Formula	Space group	System	Method	Remark	Result	experiment
Zr2TiGeO8	Cm	-	HSE06	-	theoretical direct gap E_g,dir 5.218 eV	-
In4Te2SeS	Fmm2	at 4 GPa	PBE	-	theoretical bandgap 0.00 eV	-
chalcopyrite AgInS₂	-	-2% biaxial strain in the (110) plane	SevenNet-l3i5 (machine-learned potential)	-	strain energy E_s 5.071 meV/atom; average in-plane stress (tensile positive) -1.598 GPa	-
TiCrAlC	#186	-	PBEsol	-	mean atomic volume 12.0 Å^3/atom	-
ordered GaSe₀.₂₅S₀.₇₅	#6	-	PBEsol	-	bulk elastic modulus 27 GPa	-
ZrVW	#74	-1.5% biaxial strain in the (001) plane	PBEsol	-	density of states N(E) averaged over approximately E_F ± 0.2 eV 1.071 states/eV per atom; strain energy E_s 5.424 meV/atom; average in-plane stress (tensile positive) -3.520 GPa	-
glaserite-type Rb₃YV₂O₈	-	-	PBE+U	-	formation enthalpy -2.73 eV/atom	-
Cu₂In₂Bi	#156	-	PET-OMat-S (machine-learned potential)	-	lowest optical phonon frequency at Γ (imaginary shown as negative) 30.81 cm⁻¹	-
CaBi2Pb	P4/mmm	-	SevenNet-l3i5 (machine-learned potential)	-	mean atomic volume 31.3 Å^3/atom	-
Be₁₀ZnCdO₁₂	#1	+2% biaxial strain in the (010) plane	PBE	-	strain energy E_s 6.379 meV/atom; average in-plane stress (tensile positive) 6.361 GPa	-
V₂STe₂	#187	+3.6% shear strain between [1-100] and [11-20]	PBEsol	-	theoretical bandgap 0.00 eV	-
InGa₂P₂As	#44	-1.2% uniaxial strain along [100]	PBEsol	-	distance from Ga to its farthest first-shell neighbor 2.438 Å; average lateral strain 0.291 %	-
CuSbS₂	#62	-	PBE+D3	-	theoretical direct gap E_g,dir 0.968 eV	smallest direct gap = 1.41 eV (orthorhombic chalcostibite, powder, UV-VIS-NIR diffuse reflectance)
BaAl2TiO6	P4/mmm	-	rigid-ion Morse (force field)	-	mean atomic volume 10.7 Å^3/atom	-
Mg₂CdZn₂O₅	#160	R3m order with 30% unlike pairs	PBE	-	average electron effective mass 0.23 mₑ	-
Cu6InBi	Pmm2	-	LDA	-	density of states N(E) averaged over approximately E_F ± 0.2 eV 0.270 states/eV per atom	-
NaLi₂CuS₂	#187	-	PBEsol	-	mean atomic volume 15.1 Å^3/atom	-
cubic Sc₂O₃	#206	+1.12% shear strain between [001] and [110]	r2SCAN	-	average electron effective mass 1.15 mₑ	-
SrMnB₃O₇	#67	-	PBE+U	-	cell length a 8.203 Å; lattice parameter b 11.95 Å; c lattice constant 4.656 Å	-
ordered In₀.₅Ga₀.₅Te	-	freestanding sheet	HSE03	doubtful	CBM depth below vacuum 3.67 eV	-
MnFeP₂S₆	-	freestanding sheet	PBEsol	-	total magnetic moment per atom 0.50 Bohr magnetons per atom	-
PbGeH8	Amm2	-	LDA	-	mean atomic volume 9.2 Å^3/atom	-
ordered Ga₀.₆Al₀.₄As	#119	-	LAK	-	directionally averaged hole effective mass (harmonic mean) 0.198 mₑ	-
IrCo2NiAl4	Pmmm	-1.5% biaxial strain in the (001) plane	PBEsol	-	distance from Co to its farthest first-shell neighbor 2.475 Å; ε_⊥ (normal to the (001) plane) 2.225 %	-